Calculated properties

trigonal Ti$_{2}$VS$_{3}$Se$_{3}$ (P3m1, trigonal)
functional: rVV10
mass per unit volume: 4.328 g/cc
mean nearest-neighbor separation: 2.483 Å
cell parameter a: 3.453 Å
c: 17.83 Å
average distance from the Ti site to its 6 nearest neighbors: 2.475 Å

monoclinic Ba$_{2}$Sb$_{2}$O$_{7}$ (C2/m, monoclinic)
functional: PBEsol
mass per unit volume: 4.800 g/cc
mean nearest-neighbor separation: 2.016 Å
cell parameter a: 6.943 Å
lattice parameter b: 11.23 Å
c: 5.748 Å
interaxial angle β in the conventional cell: 103.5 deg

C16 NiZr$_{2}$
functional: r2SCAN
mass per unit volume: 7.296 g/cc
mean nearest-neighbor separation: 2.707 Å
cell parameter a: 6.473 Å
c: 5.240 Å
average distance from the Zr site to its 15 nearest neighbors: 3.154 Å
lab value: density 7.234 g/cm³ (single crystal, 293 K), a = 6.49, c = 5.27 Å (CuAl2 type)

triclinic In$_{2}$HgCdF$_{10}$ (P-1, triclinic)
functional: PBEsol
mass per unit volume: 5.437 g/cc
mean nearest-neighbor separation: 2.080 Å
cell parameter a: 5.393 Å
lattice parameter b: 5.888 Å
c: 7.954 Å
average distance from the Cd site to its 6 nearest neighbors: 2.219 Å

trigonal AgRh (P-3m1, trigonal)
functional: r2SCAN
mass per unit volume: 11.35 g/cc
mean nearest-neighbor separation: 2.689 Å
cell parameter a: 2.767 Å
c: 9.303 Å
average distance from the Ag site to its 12 nearest neighbors: 2.836 Å

rhombohedral Sn$_{3}$NiHf$_{2}$ (R-3m, rhombohedral)
functional: r2SCAN
mass per unit volume: 10.78 g/cc
mean nearest-neighbor separation: 2.761 Å
cell parameter a: 5.817 Å
c: 12.18 Å
average distance from the Sn site to its 6 nearest neighbors: 2.817 Å

CdZnSSe (P-4m2)
functional: r2SCAN
mass per unit volume: 5.010 g/cc
mean nearest-neighbor separation: 2.448 Å
cell parameter a: 4.053 Å
c: 11.65 Å
average distance from the Cd site to its 4 nearest neighbors: 2.583 Å

tetragonal ZnCu$_{2}$Ba$_{2}$O$_{2}$Se$_{2}$ (I4/mmm, tetragonal)
functional: r2SCAN
mass per unit volume: 6.566 g/cc
mean nearest-neighbor separation: 2.414 Å
cell parameter a: 4.147 Å
c: 19.32 Å
average distance from the Zn site to its 4 nearest neighbors: 2.074 Å
lab value: a = 4.209, c = 19.034 Å (295 K, powder X-ray diffraction)

KSbO2 (C2/c)
functional: HSE06
mass per unit volume: 4.095 g/cc
mean nearest-neighbor separation: 2.138 Å
cell parameter a: 7.905 Å
lattice parameter b: 8.674 Å
c: 5.581 Å
interaxial angle β in the conventional cell: 125.2 deg

hexagonal Al$_{2}$RuTi (P-6m2, hexagonal)
functional: r2SCAN
mass per unit volume: 5.554 g/cc
mean nearest-neighbor separation: 2.620 Å
cell parameter a: 2.880 Å
c: 8.446 Å
average distance from the Ru site to its 12 nearest neighbors: 2.715 Å

monoclinic Hf$_{2}$ZrS$_{2}$Se$_{4}$ (C2, monoclinic)
functional: r²SCAN+rVV10
mass per unit volume: 6.226 g/cc
mean nearest-neighbor separation: 2.598 Å
cell parameter a: 6.447 Å
lattice parameter b: 11.17 Å
c: 6.134 Å
interaxial angle β in the conventional cell: 90.59 deg

Ca3ZnV2O8 (R-3m)
functional: r2SCAN
mass per unit volume: 3.942 g/cc
mean nearest-neighbor separation: 1.940 Å
cell parameter a: 6.309 Å
c: 15.23 Å
mean Ca–neighbor distance (6 nearest neighbors): 2.306 Å
mean Zn–neighbor distance (6 nearest neighbors): 2.222 Å

orthorhombic Mn$_{2}$Ca$_{3}$O$_{5}$ (Immm, orthorhombic)
functional: r2SCAN
mass per unit volume: 4.158 g/cc
mean nearest-neighbor separation: 2.054 Å
cell parameter a: 3.289 Å
lattice parameter b: 3.808 Å
c: 19.77 Å
mean Mn–neighbor distance (4 nearest neighbors): 1.917 Å

tetragonal Sn$_{4}$Co$_{2}$Fe (I4/mmm, tetragonal)
functional: PBEsol
mass per unit volume: 9.114 g/cc
mean nearest-neighbor separation: 2.677 Å
cell parameter a: 6.163 Å
c: 6.222 Å
average distance from the Sn site to its 6 nearest neighbors: 2.677 Å

orthorhombic W$_{3}$V (Immm, orthorhombic)
functional: r2SCAN
mass per unit volume: 16.44 g/cc
mean nearest-neighbor separation: 2.697 Å
cell parameter a: 3.125 Å
lattice parameter b: 4.421 Å
c: 8.813 Å
shortest W–X distance (X any atom): 2.694 Å

hexagonal Ni$_{6}$ZrP$_{4}$ (P-6m2, hexagonal)
functional: r2SCAN
mass per unit volume: 7.210 g/cc
mean nearest-neighbor separation: 2.286 Å
cell parameter a: 6.551 Å
c: 3.515 Å
average distance from the Zr site to its 12 nearest neighbors: 2.811 Å

triclinic GaKGeBrCl$_{5}$ (P1, triclinic)
functional: PBEsol
mass per unit volume: 2.827 g/cc
mean nearest-neighbor separation: 2.489 Å
cell parameter a: 6.506 Å
lattice parameter b: 6.678 Å
c: 6.777 Å
average distance from the K site to its 7 nearest neighbors: 3.281 Å

tetragonal CdY$_{4}$La (P4/mmm, tetragonal)
functional: PBEsol
mass per unit volume: 5.648 g/cc
mean nearest-neighbor separation: 3.373 Å
cell parameter a: 3.593 Å
c: 13.82 Å
average distance from the Cd site to its 8 nearest neighbors: 3.196 Å

tetragonal VHfSc$_{2}$O (P4/mmm, tetragonal)
functional: r2SCAN
remark: not the ground state
mass per unit volume: 6.563 g/cc
mean nearest-neighbor separation: 2.360 Å
average distance from the V site to its 12 nearest neighbors: 3.109 Å

tetragonal PdNbZr$_{2}$ (P4/mmm, tetragonal)
functional: r2SCAN
mass per unit volume: 8.198 g/cc
mean nearest-neighbor separation: 2.925 Å
cell parameter a: 3.371 Å
c: 6.807 Å
average distance from the Pd site to its 14 nearest neighbors: 3.119 Å

rhombohedral HfSc$_{2}$MgO$_{6}$ (R3, rhombohedral)
functional: HSE06
mass per unit volume: 5.580 g/cc
mean nearest-neighbor separation: 2.048 Å
cell parameter a: 5.309 Å
c: 14.22 Å
average distance from the Sc site to its 6 nearest neighbors: 2.126 Å

trigonal TlSnCsCl$_{6}$ (P312, trigonal)
functional: r2SCAN
mass per unit volume: 3.279 g/cc
mean nearest-neighbor separation: 2.743 Å
cell parameter a: 7.196 Å
c: 7.553 Å
average distance from the Sn site to its 6 nearest neighbors: 2.852 Å

cubic WVNbTi (F-43m, cubic), (001)-plane biaxial strain: +0.75%
functional: r2SCAN
mass per unit volume: 9.747 g/cc
mean nearest-neighbor separation: 2.749 Å
distance from vanadium to the closest atom in its first coordination shell: 2.749 Å
maximum first-shell bond length around vanadium: 2.749 Å
strain along the (001) plane normal: -0.833 %

rhombohedral auric fluoride (R-3m, rhombohedral)
functional: r2SCAN
mass per unit volume: 5.913 g/cc
mean nearest-neighbor separation: 2.073 Å
cell parameter a: 5.864 Å
c: 7.184 Å
average distance from the Au site to its 6 nearest neighbors: 2.073 Å
lab value: AuF3 (hexagonal, P6122): density 6.75 g/cm³ (298 K)

rhombohedral TlCdAsSe (R3m, rhombohedral)
functional: r2SCAN
mass per unit volume: 6.532 g/cc
mean nearest-neighbor separation: 2.665 Å
cell parameter a: 4.391 Å
c: 21.50 Å
average distance from the Tl site to its 4 nearest neighbors: 2.697 Å

trigonal WVHf (P3m1, trigonal)
functional: r2SCAN
mass per unit volume: 13.59 g/cc
mean nearest-neighbor separation: 2.719 Å
cell parameter a: 4.468 Å
c: 2.920 Å
average distance from the Hf site to its 14 nearest neighbors: 2.973 Å

orthorhombic Ca$_{3}$SSe$_{2}$ (Immm, orthorhombic)
functional: r2SCAN
mass per unit volume: 3.404 g/cc
mean nearest-neighbor separation: 2.907 Å
cell parameter a: 4.143 Å
lattice parameter b: 5.871 Å
c: 12.44 Å
average distance from the Ca site to its 6 nearest neighbors: 2.933 Å

orthorhombic NbTaAg$_{2}$Cs$_{4}$Se$_{8}$ (F222, orthorhombic)
functional: PBEsol
mass per unit volume: 5.035 g/cc
mean nearest-neighbor separation: 2.738 Å
cell parameter a: 6.025 Å
lattice parameter b: 14.45 Å
c: 25.04 Å
mean Nb–neighbor distance (4 nearest neighbors): 2.417 Å

monoclinic Ta$_{3}$ZrSiGe$_{3}$Te$_{4}$ (Cm, monoclinic)
functional: r²SCAN+D3(BJ)
mass per unit volume: 8.793 g/cc
mean nearest-neighbor separation: 2.705 Å
cell parameter a: 7.225 Å
lattice parameter b: 7.225 Å
c: 10.69 Å
interaxial angle β in the conventional cell: 109.7 deg

monoclinic Al$_{3}$Pt$_{4}$Ge (Pm, monoclinic)
functional: PBEsol
mass per unit volume: 12.32 g/cc
mean nearest-neighbor separation: 2.510 Å
cell parameter a: 5.533 Å
lattice parameter b: 3.771 Å
c: 6.033 Å
interaxial angle β in the conventional cell: 90.28 deg

TlSiTe3 (P-31m)
functional: r²SCAN+rVV10
mass per unit volume: 6.479 g/cc
mean nearest-neighbor separation: 2.593 Å
cell parameter a: 7.184 Å
c: 7.055 Å
average distance from the Tl site to its 6 nearest neighbors: 3.113 Å

rhombohedral SnMgSe$_{2}$ (R-3m, rhombohedral)
functional: PBEsol
mass per unit volume: 5.293 g/cc
mean nearest-neighbor separation: 2.820 Å
cell parameter a: 4.048 Å
c: 19.97 Å
average distance from the Mg site to its 6 nearest neighbors: 2.767 Å